DFT results

Experimentally, Bi2Se3 (R-3m) has a thermal conductivity of 2.39 W/(m K) (in the basal plane, 300 K, less the electrons' part, lattice part) and a thermal conductivity of 2.4 W/(m K) (tetradymite, 300 K). rhombohedral Bi2Se3 [R-3m] was studied in r²SCAN+D4, where its lattice thermal conductivity along a at 300 K by the Boltzmann equation in r2SCAN equals 2.61 W/(m K), its lattice thermal conductivity along b at 300 K by the Boltzmann equation in r2SCAN equals 2.61 W/(m K), its lattice thermal conductivity along c at 300 K by the Boltzmann equation in r2SCAN equals 0.71 W/(m K), its share of the heat-carrying phonons' scattering that is by four-phonon collisions at 300 K by the Boltzmann equation in r2SCAN equals 6.0 %, its free path beyond which half of the heat is carried at 300 K by the Boltzmann equation in r2SCAN equals 35.9 nm and its mean lattice thermal conductivity with one isotope of each element at 300 K by the Boltzmann equation in r2SCAN equals 1.99 W/(m K).